[HSE06] TiAgAl3 (space group P3m1): formation energy per atom = 0.0 eV per atom
[HSE06] WAlSe2S2 (space group Cmmm): formation energy per atom = -0.5 eV per atom
[GAM] CoNiCu (space group Imm2) (remark: doubtful: it includes the strain energy of another functional's geometry): formation energy per atom = 0.1 eV per atom
[r2SCAN+D3(BJ)+SOC] InGa3AlP5 (space group R3m): formation energy per atom = -0.5 eV per atom
[r²SCAN] Ca2V2O7 (space group C2/m): formation energy per atom = -3.0 eV per atom; vs experiment: Ca2V2O7 (P-1): formation enthalpy = -3083 kJ/mol (298 K, Kubaschewski's thermochemical tables)
[PET-MAD-S 1.6 (machine-learned potential)] SrCa3Te3S (space group Amm2): formation energy per atom = -2.1 eV per atom
[r²SCAN] Mg3Zr2Ru (space group P4/mmm): formation energy per atom = -0.2 eV per atom
[r²SCAN] Al3As2Sb (space group I-4m2): formation energy per atom = -0.5 eV per atom
[r²SCAN] ScTiRh (space group P4/nmm): formation energy per atom = -0.7 eV per atom
[OFR2] BaW2Se6 (space group C2/m): formation energy per atom = -0.7 eV per atom
[PET-OMat-S (machine-learned potential)] CaLiAl (space group P-62m) (remark: doubtful: it relaxed to a cell whose proportions differ from the given one's by over 8%): formation energy per atom = -0.1 eV per atom
[MACE-MPA-0 (machine-learned potential)] Ta2W3Ti4 (space group P-3m1): formation energy per atom = 0.0 eV per atom
[SevenNet-l3i5 (machine-learned potential)] LiAg4F5 (space group I4/m): formation energy per atom = -1.4 eV per atom
[LDA] MgCd2ZnS2O2 (space group Pm): formation energy per atom = -1.3 eV per atom
[PET-OMAD-S (machine-learned potential)] half-Heusler LaPdBi: formation energy per atom = -1.0 eV per atom
[PBEsol] InSc3Ag2 (space group P4/mmm): formation energy per atom = -0.4 eV per atom
[LDA] ordered Cd0.25Zn0.75S (space group Amm2) (remark: doubtful: it includes the strain energy of another functional's geometry): formation energy per atom = -0.8 eV per atom
[PBEsol] TiFeCo3Au (space group R3m) (remark: doubtful): formation energy per atom = -0.2 eV per atom
[r²SCAN] Sc2ZrSe4 (space group Cmmm): formation energy per atom = -1.8 eV per atom
[PBEsol] CdGeAsSb (space group Cc): formation energy per atom = 0.0 eV per atom
[PBEsol] Mg2ZnSn3O6 (space group Fmm2): formation energy per atom = -1.7 eV per atom
[HSE06] YN (space group P63/mmc): formation energy per atom = -1.7 eV per atom; vs experiment: YN (fcc, Fm-3m): formation enthalpy = -71.5 kcal/mol, or -1.55 eV/atom (298 K)
[PET-OMAD-S (machine-learned potential)] Y3Ag2In (space group P4/mmm): formation energy per atom = -0.4 eV per atom
[PBEsol] Ru3InSi2 (space group P4/mmm): formation energy per atom = -0.5 eV per atom
[PBEsol] RbAu3Si (space group R3m): formation energy per atom = -0.2 eV per atom
[BLYP] ScZrNi4Al2 (space group P-6m2): formation energy per atom = -0.7 eV per atom
[PBEsol] ordered Sr1.75Ca0.25P (space group R3m): formation energy per atom = -0.9 eV per atom
[PBEsol] CaYIr2Rh2 (space group Imm2): formation energy per atom = -0.6 eV per atom
[LAK] Mg2Ga (space group P4/nmm): formation energy per atom = -0.1 eV per atom; vs experiment: Mg2Ga (P-62c): formation enthalpy = -35.1 kJ/mol (referred to solid Mg and solid Ga)
[r2SCAN+D3(BJ)] LiAg3Ge2O6 (space group P2_1): formation energy per atom = -1.2 eV per atom
[PBEsol] ScAgTe2 (space group P-3m1): formation energy per atom = -0.8 eV per atom
[optPBE-vdW] Cd5Sn3Se8 (space group R-3m): formation energy per atom = -0.5 eV per atom